Computed values

When orthorhombic Ni$_2$Se$_3$ (space group Cmcm) is calculated with HSE06, the calculated band-gap energy is 1.3 eV.

When monoclinic SeTe (space group C2/m) (biaxially strained by +1% in the (001) plane) is calculated with MN12-SX, the calculated band-gap energy is 0.0 eV. When unstrained Se0.5Te0.5 (alloy, P3121) is measured, the optical gap is 0.75 eV (approximate, nominal composition, optical absorption).

When a nanosheet of WMoS$_4$ is calculated with HSE06, the calculated band-gap energy is 2.2 eV.

When orthorhombic AgC$_2$N$_3$ (space group Pnma) (biaxially strained by +3% in the (001) plane) is calculated with HSE06, the calculated band-gap energy is 5.0 eV.

When rhombohedral Ca$_4$CdPb$_2$ (space group R$\bar{3}$m) is calculated with HSE06, the calculated band-gap energy is 0.0 eV.

We ran HISS on tetragonal Pb$_4$PtSe$_2$Te$_3$ (space group I4mm) and found that its calculated band-gap energy is 0.0 eV.

We ran HSE06 on CaLaCuAsP (space group Cm) and found that its calculated band-gap energy is 0.6 eV.

We ran HSE06 on monoclinic Pb$_3$ZrTiSnO$_9$ (space group Cm) (biaxially strained by -1% in the (010) plane) and found that its calculated band-gap energy is 3.7 eV.

We ran HSE06 on monoclinic Cu$_2$CdGeTe$_4$ (space group C2) and found that its calculated band-gap energy is 0.5 eV.

We ran r2SCAN on tetragonal Nb$_2$Co$_3$Al$_3$ (space group P4mm) and found that its calculated band-gap energy is 0.0 eV.

When monoclinic InAl$_5$Sb$_6$ (space group Pm) (biaxially strained by +1% in the (001) plane) is calculated with mBJ, the calculated band-gap energy is 1.4 eV.

We ran evGW@r2SCAN on tetragonal MgMnSe$_2$ (space group P$\bar{4}$m2) (biaxially strained by +2% in the (001) plane) and found that its calculated band-gap energy is 3.1 eV.

We ran PBEsol on monoclinic Li$_2$SnGeO$_4$ (space group Cm) and found that its calculated band-gap energy is 2.7 eV.

We ran PBEsol on trigonal SrTaAsO$_6$ (space group P312) and found that its calculated band-gap energy is 2.6 eV.

We ran HSE06+D3 on orthorhombic GeH$_3$Cl (space group Cmc2$_1$) (at a pressure of 4 GPa) and found that its calculated band-gap energy is 5.9 eV.

When tetragonal Rb$_2$Sc$_2$Sb$_2$S (space group I4/mmm) is calculated with HSE06, the calculated band-gap energy is 0.0 eV.

We ran HSE06 on orthorhombic Li$_2$GeO$_3$ (space group Cmc2$_1$) and found that its calculated band-gap energy is 5.6 eV. In the lab, it shows an optical gap of 6.0 eV.

When tetragonal NpRh$_2$Ge$_2$ (space group I4/mmm) (biaxially strained by +1.5% in the (110) plane) is calculated with HSE06, the calculated band-gap energy is 0.0 eV.

When monoclinic CuTaF$_6$ (space group C2/m) is calculated with r2SCAN+rVV10, the calculated band-gap energy is 1.1 eV.

We ran WC on MnCo2PdNi4 (space group Pmmm) and found that its calculated band-gap energy is 0.0 eV.

When trigonal RbAgSiCl$_6$ (space group P312) (at a pressure of 1 GPa) is calculated with DD-r2SCANH, the calculated band-gap energy is 6.1 eV.

When monoclinic Ag$_3$HfCl$_7$ (space group Cm) is calculated with HSE06, the calculated band-gap energy is 4.0 eV.

We ran HSE06 on In2GaS (space group Cmcm) (-3% biaxial strain in the (010) plane) and found that its calculated band-gap energy is 0.0 eV.

When tetragonal Mo$_2$B (uniaxial strain ε = +0.5% along [001]) is calculated with PBEsol+DMFT, the calculated band-gap energy is 0.0 eV. Experimentally, unstrained Mo2B (I4/mcm) has a band gap of 0 eV (a metal, no gap).